Simulation summary

## anti-CdCl2-type Cs₂O(112̄0) (No. 166), d_slab = 6.2 Å
r2SCAN+D4 results
remark: doubtful: it includes the strain energy of another functional's geometry
surface energy per unit area: 0.3 J/m²

## cinnabar-type CdTe(101̄0), d_slab = 5.2 Å
PBE+D3(BJ) results
EA: 4.7 eV
experiment: CdTe (cubic, F-43m): electron affinity = 4.28 eV

## Ta2NbSi6 (C222), (001) surface, 6.6 Å film
r2SCAN meta-GGA results
remark: doubtful: it includes the strain energy of another functional's geometry
surface energy per unit area: 2.5 J/m²

## monoclinic HfSeS (No. 8)
r2SCAN+D3(BJ) results
mean interlayer d-spacing: 6.079 Å

## VNbCN (P3m1), neutral H interstitial, under -1.5% of biaxial strain in the (0001) plane, 36-atom cell
DFT (PBEsol) results
D(E) averaged from about 0.4 eV below to about 0.4 eV above EF: 0.444 states/eV per atom

## monoclinic NbTa₃O₁₀ (No. 8)
DFT (PBEsol) results
calculated electronic band gap: 1.9 eV

## 2H-MoTe₂, Ta atom occupying a Mo lattice site (Ta_Mo), +1% biaxial strain in the (0001) plane, 1/8 doping
r2SCAN+rVV10 results
calculated largest spacing between adjacent energy levels near the Fermi level: 0.609 eV
calculated ε(lowest unoccupied) − ε(highest occupied): 0.000 eV
experiment: undoped MoTe2 (2H, P63/mmc): band gap = 0.88 eV (300 K, infrared measurement at ambient conditions)

## tetragonal Mg₃H₂Cl₄ (No. 139)
MACE-MPA-0 (machine-learned potential) results
Voigt–Reuss–Hill shear modulus: 14.93 GPa
VRH-averaged elastic modulus E: 37.27 GPa
elastic tensor component C11: 47.81 GPa
elastic tensor component C12: 19.87 GPa
elastic tensor component C13: 2.90 GPa
elastic tensor component C33: 75.76 GPa

## tetragonal Li₃PSe₄(100) (No. 121), d_slab = 6.0 Å
DFT (PBE) results
EA: 3.3 eV

## fluorite-type NiSi₂
DFT (PBE) results
remark: doubtful: it includes the strain energy of another functional's geometry
E_form: -0.3 eV atom⁻¹
experiment: formation enthalpy = -87 kJ/mol

## CuPt-ordered InAlP2 (R3m), (11-20) surface, 8.0 Å film
PBE0@PBE results
calculated electronic band gap: 2.8 eV
experiment: In0.5Al0.5P (zincblende random alloy, F-43m): smallest direct gap = 2.6 eV (film, low-temperature optical absorption)

## rhombohedral CNH₆F (No. 160), sheet, thickness of 3 layers
HSEsol results
calculated electronic band gap: 2.3 eV